| Formula | Space group | Case | Functional | Result | experiment |
|---|---|---|---|---|---|
| Cu$_2$BeGeSe$_4$ | Ama2 | - | MACE-MPA-0 (machine-learned potential) | shear modulus (VRH average) 19.85 GPa; isotropic Young's modulus in the Voigt–Reuss–Hill (VRH) scheme 53.36 GPa; VRH Poisson's ratio 0.344; v$_L$ (polycrystal) 4.017 km s⁻¹; transverse elastic wave velocity in the polycrystal 1.959 km s⁻¹; Θ$_D$ (elastic) 237.3 K | - |
| SnZr$_2$Se$_6$ | C2/m | - | hybrid DFT (HSE06) | theoretical band gap 0.97 eV | - |
| C$_4$H$_4$N$_8$ | P2$_1$/c | at 1.5 GPa | r²SCAN+D4 | volume per atom 9.4 A^3/atom | C4H4N8 (P21/c) at ambient pressure: volume 10.18 Å³/atom (100 K, diffraction) |
| Hg$_2$ZnAu$_2$Y$_2$ | P1 | - | DFT (r2SCAN) | volume per atom 21.6 A^3/atom | - |